Within DFT-r2SCAN, the point defect P_As in AsOF [P21/c] (substituted fraction x = 1/8) is found to have a theoretical widest gap near the Fermi level of 4.158 eV and a theoretical gap between filled and empty levels of 4.158 eV. Within DFT-PBEsol, a neutral N vacancy (site 1 of 4) in Hf5ZrN4O6 [Cm] (32-atom cell) is found to have a theoretical widest gap near the Fermi level of 1.361 eV and a theoretical gap between filled and empty levels of 0.000 eV. Within DFT-r2SCAN, the neutral point defect V_Si in Hg4SiSe6 [Cc] (supercell of 44 atoms) is found to have a theoretical widest gap near the Fermi level of 0.407 eV and a theoretical gap between filled and empty levels of 0.407 eV. The point defect Ti_Hf (next to 2 S and 4 Se) in a sheet of ordered Hf0.4Zr0.6S1.4Se0.6 (substituted fraction x = 1/4) was studied in DFT-HSE06, where its theoretical widest gap near the Fermi level equals 1.419 eV and its theoretical gap between filled and empty levels equals 1.419 eV. Within HSE12s, the point defect Ni_Li in a sheet of LiH2N (x_Ni = 25%) is found to have a theoretical widest gap near the Fermi level of 3.381 eV, a theoretical gap between filled and empty levels of 3.381 eV, a net spin moment of the cell of 1 μB and a largest spin moment on one atom of 1.011 μB. Within DFT-PBEsol, the neutral point defect O_i in zinc blende InP [F-43m] (supercell of 32 atoms) is found to have a theoretical widest gap near the Fermi level of 0.646 eV and a theoretical gap between filled and empty levels of 0.646 eV. In the lab, undoped InP (F-43m) shows a band gap of 1.35 eV (300 K). Within r²SCAN+rVV10, Cu3PS4 [Pmn21] is found to have a theoretical widest gap near the Fermi level of 1.373 eV and a theoretical gap between filled and empty levels of 1.373 eV. The point defect Sn_In in InAg2NaCl6 [R3] (substituted fraction x = 1/4) was studied in DD-RSH-CAM (remark: doubtful), where its theoretical widest gap near the Fermi level equals 2.206 eV. N substituting for O in Hg2OCl [P-1] (1 in 8) was studied in HISS, where its theoretical widest gap near the Fermi level equals 3.014 eV, its theoretical gap between filled and empty levels equals 3.014 eV, its net spin moment of the cell equals 1 μB and its largest spin moment on one atom equals 0.793 μB. Within DFT-PBEsol, the neutral point defect V_Na (site 1 of 2) in CrScNa2Se4 [P2/m] (supercell of 32 atoms) (remark: doubtful: the moment doesn't fit the electron count, so bands are partly filled on this k-mesh) is found to have a theoretical widest gap near the Fermi level of 0.576 eV and a theoretical gap between filled and empty levels of 0.000 eV. Ni substituting for Al in AgZn2AlSe4 [I-42m] (1 in 5) was studied in DFT-HSE06, where its theoretical widest gap near the Fermi level equals 0.925 eV, its theoretical gap between filled and empty levels equals 0.925 eV, its net spin moment of the cell equals 3 μB and its largest spin moment on one atom equals 1.608 μB. The point defect As_O (site 1 of 3) in theta-Al2O3 [C2/m] (substituted fraction x = 1/36) was studied in DD-RSH-CAM (remark: doubtful), where its theoretical widest gap near the Fermi level equals 3.154 eV. In the lab, undoped Al2O3 (θ, C2/m) shows a band gap of 7.4 eV. Within DFT (LDA), orthorhombic CuGeO3 (remark: not the ground state; doubtful) is found to have a theoretical widest gap near the Fermi level of 0.392 eV. In experiments on CuGeO3 (Pmma), the optical gap is 3.5 eV (roughly, at an unstated temperature, from the absorption edge). Within DSH, the point defect S_Te in Sb2Se2Te [R3m] (substituted fraction x = 1/7) is found to have a theoretical widest gap near the Fermi level of 0.480 eV and a theoretical gap between filled and empty levels of 0.480 eV. Lu substituting for Ca in CaHfSiO5 [C2/c] (25% Lu) was studied in DFT-HSE06, where its theoretical widest gap near the Fermi level equals 6.293 eV and its theoretical gap between filled and empty levels equals 0.000 eV. Within DFT-HSE06, the point defect Te_S in β-CuCNS [R3m] (substituted fraction x = 1/8) is found to have a theoretical widest gap near the Fermi level of 3.189 eV and a theoretical gap between filled and empty levels of 3.189 eV. Measurements on undoped CuCNS (beta, hexagonal (rhombohedral), R3m) find a band gap of 3.6 eV (powder, UV-visible absorption).